DFT results

compound & symmetry & system & functional & remark & result & experimental value \\
\hline
Hg3Zn3Se2Te4 & No. 25 & substitutional Ga impurity at the Hg site (site 2 of 3), substitution level 1/6 & r2SCAN meta-GGA & - & lattice parameter a 4.371 Å; lattice constant b 4.378 Å; unit cell dimension c 18.57 Å; doped-site bond distance d_avg, averaged over the 4 nearest neighbours 2.599 Å; ΔV/V (per-atom volumes) -0.431 % & - \\
ZnCd5S5Se & No. 3 & - & r2SCAN meta-GGA & - & electron effective mass m* 0.15 m_e & - \\
CaIrO3-type magnesium metagermanate & - & substitutional Ag impurity at the Mg site, substitution level 1/6 & HSE06 hybrid DFT & doubtful: it includes the strain energy of another functional's geometry & substitution energy E_sub 7.0 eV & - \\
Rb2OsF2Br4 & No. 12 & substitutional S impurity at the F site, substitution level 1/8 & r²SCAN+D3(BJ)-ATM & doubtful: it includes the strain energy of another functional's geometry & substitution energy E_sub 3.1 eV & - \\
iridium diphosphide & No. 14 & - & evGW0@r²SCAN & - & energy at which optical absorption first reaches 10 per micrometre 2.429 eV; R(589 nm) 39.05 %; real refractive index (589 nm) 4.330; extinction coefficient κ (λ = 589 nm) 0.059; real refractive index (193 nm) 2.377; extinction coefficient κ (λ = 193 nm) 2.703 & - \\
CrAl & No. 129 & neutral Al-site vacancy, supercell size: 32 atoms & v2-sregTM & - & mean density of states in a window of roughly ±0.4 eV centred on EF 0.666 states/eV per atom & - \\
calcium silicon nitride & No. 33 & substitutional As impurity at the N site (site 2 of 2), substitution level 1/16 & DD-PBE0 & - & calculated widest DOS gap near the Fermi level EF 4.401 eV; calculated occupied-unoccupied gap 4.401 eV & undoped CaSiN2 (Pbca): optical gap = 4.5 eV (at an unstated temperature, by diffuse reflectance) \\
MgCd2S3 & Cmc21 & (100) surface, 18.4 Å film & WC & - & valence band maximum below the vacuum level 6.1 eV & - \\
Tl2GeSe3 & No. 2 & - & HSE06 hybrid DFT & - & calculated widest DOS gap near the Fermi level EF 1.782 eV; calculated occupied-unoccupied gap 1.782 eV & band gap = 1.7 eV (triclinic) \\
Li2CdSiS4 & No. 82 & - & PET-OMAD-S+D3(BJ) (machine-learned potential) & - & ΔEf -1.1 eV/atom & - \\
Bi6O8ICl & No. 139 & - & mBJ & - & electron effective mass m* 0.35 m_e & - \\
TiRhCo2 & No. 123 & neutral Ti-site vacancy, supercell size: 32 atoms & r2SCAN meta-GGA & - & mean density of states in a window of roughly ±0.4 eV centred on EF 0.740 states/eV per atom; spin polarization around the Fermi energy -66.70 %; net spin magnetic moment per cell 24.92 μB; maximum local spin moment 1.799 μB & - \\
ScHf3Ir12 & P4/mmm & neutral H interstitial, 32-atom cell, from the pure elements & vdW-DF2 & doubtful: it includes the strain energy of another functional's geometry & ΔEf 0.7 eV & - \\
InGaPSb & No. 156 & (11-20) face, film 4.2 angstroms in thickness & PET-MAD-S 1.6 (machine-learned potential) & - & γ_surf 0.3 J/m² & - \\
Ca2MgO3 & P-3m1 & (11-20) surface, 4.9 Å film & r2SCAN meta-GGA & - & CBM depth below vacuum 1.7 eV & - \\
Ni2AuIn & No. 119 & (100) face, film 3.8 angstroms in thickness & HSE06 hybrid DFT & doubtful & vacuum work function 3.9 eV & - \\